First-principles data

AlInSb2 (R3m), [1-100], [0001] shear strain component = +2.25% | PBEsol+D3 (remark: without LO-TO splitting) | top zone-centre optical mode: 318 cm-1
Ba2O6PbZr (P4/mmm) | HSEsol | calculated smallest valence-to-conduction band gap at the same k-point: 1.714 eV
omega-phase titanium, +0.5% uniaxial deformation along [11-20] | GFN1-xTB (tight binding) | lowest zone-center optical phonon frequency (negative if imaginary): -43.56 cm-1
AlBiS3 (R3c), external pressure of 0.5 GPa | PBEsol | volume strain εV: -0.792 %
B2C2MnRh3 (P-6m2), -1.2% uniaxial deformation along [0001] | LDA | mean density of states in a window of roughly ±0.2 eV centred on EF: 0.292 states/eV per atom | strain energy: 0.517 meV atom⁻¹ | applied uniaxial stress (σ > 0 for tension): -1.280 GPa
BiCaLa (I4/mmm) | SevenNet-0 (machine-learned potential) | GH: 12.55 GPa | modulus of elasticity (Hill average): 33.37 GPa | stiffness matrix element C11: 40.20 GPa | stiffness matrix element C12: 25.60 GPa | stiffness matrix element C13: 26.44 GPa | stiffness matrix element C33: 62.70 GPa
β-tetrabromosilane, external pressure of 1 GPa | r2SCAN+D3(BJ) | average volume per atom: 30 Å^3/atom; vs experiment: SiBr4 (P21/c) at ambient pressure: volume 33.91 Å³/atom (147 K, diffraction)
AlAsCd3Ni3 (Pmm2) | SevenNet-0 (machine-learned potential) | average volume per atom: 16 Å^3/atom
Pt3ZnO6 (Cmmm), +0.5% uniaxial strain along [100] | r2SCAN | average volume per atom: 11 Å^3/atom
B2 ruthenium monosilicide | MACE-MPA-0 (machine-learned potential) | compression modulus: 308 GPa
S3SeSn2 (P3m1) | PBE+D3(BJ) | calculated smallest valence-to-conduction band gap at the same k-point: 0.961 eV
Pb4Se3Te (C2/m), +1.5% biaxial strain in the (100) plane, other dimensions held | PBEsol | mean distance to the closest neighbouring atom: 3.103 Å | shortest center-to-vertex distance in the Se coordination polyhedron: 3.084 Å | maximum first-shell bond length around selenium: 3.118 Å
fcc tin | PBE | mean density of states in a window of roughly ±0.2 eV centred on EF: 0.548 states/eV per atom | mean Fermi velocity ⟨vF⟩: 14.50 10⁵ m/s | intraband plasma frequency ωp (isotropic average): 10.55 eV | directionally averaged resistivity–mean free path product: 6.668 10⁻¹⁶ Ω m² | relative energy (diamond lattice taken as zero): 63.14 meV atom⁻¹
WVS2Se2 (P-6m2), -2% uniaxial strain along [1-100] | LDA | calculated VBM–CBM gap: 0.0 eV
HfPtS2Se2 (P2/m) | PBE+D3(BJ) | lattice parameter a: 5.877 Å | length of lattice vector b: 3.666 Å | c-axis length: 5.991 Å | theoretical density: 7.696 g/cm³ | mean distance to the closest neighbouring atom: 2.491 Å | ∠(a, c) of the conventional cell: 95.44 deg
HfZn (Pm-3m) | PBEsol | GH: 52.11 GPa | modulus of elasticity (Hill average): 137.7 GPa | stiffness matrix element C11: 160.3 GPa | stiffness matrix element C12: 112.4 GPa | stiffness matrix element C44: 87.07 GPa | Poisson's ratio (Voigt–Reuss–Hill average): 0.321
CoLuMnO4 (R3m), biaxially strained by -4.5% in the (0001) plane, cell otherwise fixed | WC | magnetization M: 0.9 μ_B/atom
WP (P63mc) | r2SCAN | formation energy: 0.1 eV atom⁻¹
stannous oxide (SnO), 2D form, +1% uniaxial strain along the shortest lattice vector, other dimensions fixed | r2SCAN | mean distance to the closest neighbouring atom: 2.227 Å | vertical distance between the top and bottom atoms: 2.342 Å | shortest center-to-vertex distance in the Sn coordination polyhedron: 2.227 Å | maximum first-shell bond length around tin: 2.233 Å
germanium monoselenide (GeSe), 2D form, uniaxially strained in-plane by -0.8%, normal to a shortest lattice vector | LAK | effective mass of electrons: 0.33 mₑ
Mo4S5Se3 (Cm), biaxially strained by -3.6% in the (100) plane | PBE+D3(BJ) | average volume per atom: 17 Å^3/atom
GeSi2N4 (Cc), -0.5% biaxial strain in the (010) plane | PET-OMAD-S (machine-learned potential) | strain energy: 0.824 meV atom⁻¹ | avg. in-plane stress (+ = tension): -2.533 GPa
GaGe2S5Sc (P3m1) | LDA | calculated VBM–CBM gap: 0.0 eV
HfN6Zr5 (P-6m2) | PBE | lattice parameter a: 3.180 Å | c-axis length: 16.44 Å | theoretical density: 8.289 g/cm³ | mean distance to the closest neighbouring atom: 2.288 Å